Calculated properties

Q: What does PBE+D3 give for Sb2Se2Te (R-3m) (+1% biaxial strain in the (0001) plane)?
A: The average volume per atom is 29 A^3/atom.
Experiment gives unstrained Sb2Se2Te (R3m) a volume of 28.79 Å³/atom (diffraction).

Task: estimate the PBEsol result for orthorhombic La2Ti2O7 (Cmc21) (-1.2% [010] uniaxial strain).
Answer: average volume per atom 12 A^3/atom
In experiments on unstrained La2Ti2O7 (P21), the volume is 12.65 Å³/atom (diffraction).

Task: estimate the PBE result for SrAg2Si2 (I4/mmm).
Answer: average volume per atom 21 A^3/atom
When SrAg2Si2 (I4/mmm) is measured, the volume is 20.11 Å³/atom (diffraction).

Task: estimate the r2SCAN result for Sn2GeP4 (P21/m).
Answer: average volume per atom 27 A^3/atom

Task: estimate the r2SCAN result for Ruddlesden-Popper Sr3Mo2O7 (I4/mmm).
Answer: average volume per atom 13 A^3/atom

Task: estimate the r2SCAN result for Cu2CdZrSe4 (I-42m).
Answer: average volume per atom 25 A^3/atom

Q: What does PET-OMat-S (machine-learned potential) give for gamma-Si3N4 (Fd-3m) (under biaxial strain of +0.8% in the (001) plane)?
A: The average volume per atom is 9 A^3/atom.
Experimentally, unstrained Si3N4 (P63/m) has a volume of 10.39 Å³/atom (150 K, diffraction).

Q: What does PET-OMat-S+D3(BJ) (machine-learned potential) give for NaAgCl2 (R3m)?
A: The average volume per atom is 27 A^3/atom.

Task: estimate the PW91 result for Li2NaAs (Fm-3m).
Answer: average volume per atom 17 A^3/atom

Q: What does r2SCAN give for beta-Mn2V2O7 (C2/m)?
A: The average volume per atom is 12 A^3/atom.
In the lab, it shows a volume of 12.85 Å³/atom (diffraction).

Q: What does LDA give for In3P2As (P3m1)?
A: The average volume per atom is 26 A^3/atom.

Q: What does PBEsol give for PdPt2Co3O6 (C2/m)?
A: The average volume per atom is 10 A^3/atom.

Task: estimate the MACE-MPA-0 (machine-learned potential) result for RbLiSO4 (P63).
Answer: average volume per atom 16 A^3/atom
In experiments on RbLiSO4 (P21/c), the volume is 15.01 Å³/atom (diffraction).

Task: estimate the PBEsol result for Mg5S2Se2Te (I4mm).
Answer: average volume per atom 20 A^3/atom

Task: estimate the PBEsol result for NbMoAs2 (Pmm2) (under biaxial strain of +3% in the (010) plane).
Answer: average volume per atom 17 A^3/atom

Task: estimate the MACE-MPA-0 (machine-learned potential) result for ZnGeCl6 (R-3).
Answer: average volume per atom 23 A^3/atom

Q: What does PET-MAD-S 1.6 (machine-learned potential) give for Hf3ZrO8 (P-4m2) (under biaxial strain of -1% in the (100) plane)?
A: The average volume per atom is 11 A^3/atom.

Q: What does PBEsol+D3(BJ) give for AgBiBr4 (P2/m) (at 1 gigapascals)?
A: The average volume per atom is 29 A^3/atom.

Q: What does SevenNet-l3i5+D3(BJ) (machine-learned potential) give for Mg4ZnO5 (R-3m)?
A: The average volume per atom is 9 A^3/atom.

Task: estimate the PET-OMAD-S (machine-learned potential) result for NbW2Mo (P2/m).
Answer: average volume per atom 16 A^3/atom

Q: What does rev-vdW-DF2 give for NiTe (R-3m)?
A: The average volume per atom is 20 A^3/atom.
As measured, NiTe (P63/mmc) has a volume of 18.15 Å³/atom (diffraction).

Q: What does PBEsol give for TaVN2 (Amm2)?
A: The average volume per atom is 10 A^3/atom.

Task: estimate the PET-OMat-S (machine-learned potential) result for ErS (F-43m) (under biaxial strain of -0.75% in the (001) plane).
Answer: average volume per atom 28 A^3/atom
Measurements on unstrained ErS (Fm-3m) find a volume of 20.15 Å³/atom (diffraction).

Q: What does PBEsol give for cubic perovskite BiAlO3 (Pm-3m) (Pm-3m starting model)?
A: The average volume per atom is 11 A^3/atom.

Q: What does optB88-vdW give for Hg5Se4Te (Imm2)?
A: The average volume per atom is 32 A^3/atom.

Q: What does PBEsol give for LaFeSc2O6 (I-42m) (remark: not the ground state)?
A: The average volume per atom is 12 A^3/atom.

Task: estimate the PBE+D4 result for CuAu-I ordered InGaAs2 (P-4m2).
Answer: average volume per atom 26 A^3/atom

Q: What does MACE-MPA-0 (machine-learned potential) give for Na2SiO3 (Cmc21)?
A: The average volume per atom is 13 A^3/atom.
As measured, it has a volume of 12.58 Å³/atom (diffraction).

Task: estimate the r2SCAN result for Al3PAs2 (I-4m2) (+2.25% uniaxial strain along [100]).
Answer: average volume per atom 22 A^3/atom

Q: What does MACE-MPA-0 (machine-learned potential) give for Ta5W3C8 (R-3m)?
A: The average volume per atom is 11 A^3/atom.

Task: estimate the LDA result for AlB5N4P2 (Cm).
Answer: average volume per atom 11 A^3/atom

Task: estimate the LDA result for Sn2SeTe (Amm2) (under biaxial strain of -3% in the (001) plane).
Answer: average volume per atom 26 A^3/atom